Calculations on Bi2FeScO6 (R3) with DFT-PBE yield a largest local spin magnetic moment μ_spin of 3.951 μB.
Calculations on RbK3V2O6 (P63/mcm) with PBE+U yield a largest local spin magnetic moment μ_spin of 1.090 μB.
Calculations on O3-NaCrO2 (R-3m) with PBE+U yield a largest local spin magnetic moment μ_spin of 2.970 μB.
With PBE+U, we obtain for TiVO4 (P21/m) (uniaxial strain ε = -3% along [010]) a largest local spin magnetic moment μ_spin of 0.994 μB.
With DFT (LDA), we obtain for K6RhCrF12 (R-3m) a largest local spin magnetic moment μ_spin of 2.691 μB.
Calculations on MnNiTi2O6 (R3) with DFT (r2SCAN) yield a largest local spin magnetic moment μ_spin of 4.470 μB.
With DFT-PBE, we obtain for V10Ge3Si3 (Fmm2) a largest local spin magnetic moment μ_spin of 0.000 μB.
With DFT (LDA), we obtain for VCl2 (vanadium(II) chloride) (C2/m) (shear strain of +1.5% between the [010] and [001] directions) a largest local spin magnetic moment μ_spin of 2.739 μB, a ΔE vs. the undeformed cell of 0.164 meV atom⁻¹ and a tangential stress of 0.190 GPa.
Calculations on HfWTiO6 (Imm2) with PBE+U (remark: doubtful: the run may have ended in a false, metastable or unconverged electronic or spin state) yield a largest local spin magnetic moment μ_spin of 0.439 μB.
With DFT-PBE, we obtain for La2RuScO6 (P4/mmm) (P = 3 GPa) (remark: doubtful) a largest local spin magnetic moment μ_spin of 0.682 μB.
Calculations on NaMnAlF6 (P321) with PBE+U yield a largest local spin magnetic moment μ_spin of 4.700 μB.
With DFT (LDA), we obtain for AsFeNi2O6 (R3) a largest local spin magnetic moment μ_spin of 1.412 μB.
With PBE+U, we obtain for Cs2K2Co2O5 (P21/c) a largest local spin magnetic moment μ_spin of 2.840 μB.
Calculations on AgCrZrTe4 (P2/m) with DFT (r2SCAN) yield a largest local spin magnetic moment μ_spin of 3.303 μB.
With HSE03, we obtain for TiTaO4 (Cmmm) a largest local spin magnetic moment μ_spin of 0.439 μB.
With hybrid DFT (HSE06), we obtain for CuAgCr2Ti2S8 (Imm2) (uniaxial strain ε = +2% along [100]) a largest local spin magnetic moment μ_spin of 3.033 μB.
Calculations on EuOs12C6 (R-3m) with PBE+U yield a largest local spin magnetic moment μ_spin of 6.670 μB.
With DFT (r2SCAN), we obtain for V2WMoTe8 (P-6m2) a largest local spin magnetic moment μ_spin of 1.160 μB.
With DFT (r2SCAN), we obtain for MnNi (Amm2) (uniaxial strain ε = +2% along [010]) a largest local spin magnetic moment μ_spin of 3.295 μB.
With PBE+U, we obtain for Eu2NiIn8 (P4/mmm) a largest local spin magnetic moment μ_spin of 6.720 μB.
With DFT (r2SCAN), we obtain for Mn2Fe2Ta2O9 (P-3c1) a largest local spin magnetic moment μ_spin of 4.480 μB.
With PBE+U, we obtain for Ca2MnGe2O8 (P4bm) a largest local spin magnetic moment μ_spin of 2.860 μB.
Calculations on Mn6O7F5 (Cm) with DFT (r2SCAN) yield a largest local spin magnetic moment μ_spin of 3.810 μB.
Calculations on Ca2CuFe2O5 (Cmmm) with DFT (r2SCAN) yield a largest local spin magnetic moment μ_spin of 3.530 μB.
With hybrid DFT (HSE06), we obtain for an ultrathin sheet of CoNiO4 a largest local spin magnetic moment μ_spin of 1.014 μB.
With DFT (r2SCAN), we obtain for Cs2MnTe2 (Ibam) (uniaxial strain ε = -1.5% along [010]) a largest local spin magnetic moment μ_spin of 4.390 μB, a ΔE vs. the undeformed cell of 0.869 meV atom⁻¹ and a stress along the uniaxial loading direction (positive for tension) of -0.394 GPa.
As measured, unstrained Sr2MnO4 (K2NiF4 type, I4/mmm) has an ordered moment of 2.42 μB (for Mn, along c, neutron diffraction). With PBE+U, we obtain for K2NiF4-type Sr2MnO4 (biaxial ε∥ = +1.6%, (001) plane) a largest local spin magnetic moment μ_spin of 3.048 μB.
Calculations on Eu3Co4Si4 (Immm) with PBE+U yield a largest local spin magnetic moment μ_spin of 6.670 μB.
Calculations on Cs4K2Fe2O5 (P42/mnm) with PBE+U yield a largest local spin magnetic moment μ_spin of 3.670 μB.
As measured, NiWO4 (P2/c) has an ordered moment of 2.25 μB (for Ni, by neutron diffraction, on a single crystal). With DFT (r2SCAN), we obtain for NiWO4 (P2/c) (-3.6% uniaxial strain along [001]) a largest local spin magnetic moment μ_spin of 1.663 μB, a ΔE vs. the undeformed cell of 11.33 meV atom⁻¹ and a stress along the uniaxial loading direction (positive for tension) of -9.125 GPa.
Experimentally, CrN (phase not stated) at ambient pressure has an ordered moment of 2.4 μB (for Cr, 77 K). With DFT-PBE, we obtain for CrN (chromium nitride) (I4/mmm) (P = 10 GPa) a largest local spin magnetic moment μ_spin of 1.967 μB.
Experiment gives CuO (C2/c) an ordered moment of 0.65 μB (for Cu). With PBE+D4, we obtain for CuO (cupric oxide) (P63mc) (remark: doubtful) a largest local spin magnetic moment μ_spin of 0.144 μB.